When TiPtNi₂Si₄ (Pm) (under biaxial strain of +1.6% in the (001) plane) is calculated with DFT (PBE), the a-axis length is 5.514 angstrom, the cell parameter along the b axis is 3.793 angstrom, the unit cell dimension c is 5.639 angstrom, the crystal density is 6.916 g cm⁻³, the mean nearest-neighbour distance is 2.372 angstrom and the minimum distance from Ni to its nearest neighbors is 2.294 angstrom.

When chromous orthosilicate (Fddd) is calculated with DFT (PBE), the a-axis length is 5.744 angstrom, the cell parameter along the b axis is 9.974 angstrom, the unit cell dimension c is 11.07 angstrom, the crystal density is 4.108 g cm⁻³, the mean nearest-neighbour distance is 1.746 angstrom and the minimum distance from Si to its nearest neighbors is 1.648 angstrom. Experimentally, Cr2SiO4 (Fddd) has a = 5.701, b = 9.585, c = 11.165 Å (diffraction, on the paper's own axes).

We ran CHGNet 0.3.0 (machine-learned potential) on ordered CdSe₀.₄Te₀.₆ (I4̄m2) (+3.6% shear, axes [110] and [001]) and found that its E_strained − E_unstrained is 0.435 meV/atom and its shear stress σ_s is 0.102 GPa.

When SrMg₂PAs (P4mm) is calculated with DFT (PBEsol), the heat of formation is -0.82 eV atom⁻¹.